Ni2O4Si [Fd-3m, cubic], Be_Ni defect, 12.5% Be by HSE → calculated width of the largest electronic gap close to EF 4.598 eV, calculated gap between the highest occupied and lowest unoccupied levels 4.598 eV, net μ_spin per cell 14 Bohr magnetons, highest spin magnetic moment among all atomic sites 1.738 Bohr magnetons
Pb3S4Sn [Pm, monoclinic], Sb_Sn defect, 1 in 4 by HSE → calculated width of the largest electronic gap close to EF 0.479 eV, calculated gap between the highest occupied and lowest unoccupied levels 0.000 eV
3R-AgO2Sc by HSEsol → calculated width of the largest electronic gap close to EF 3.578 eV, calculated gap between the highest occupied and lowest unoccupied levels 3.578 eV; vs experimental value: optical gap = 3.8 eV (powder, diffuse reflectance)
ordered PbS0.5Se0.5 [Pmmm, orthorhombic], Cl_Se defect (site 2 of 2), 1 in 6 by r²SCAN → calculated width of the largest electronic gap close to EF 0.521 eV, calculated gap between the highest occupied and lowest unoccupied levels 0.000 eV; vs experimental value: undoped PbS0.5Se0.5 (alloy, Fm-3m): band gap = 0.33 eV (300 K)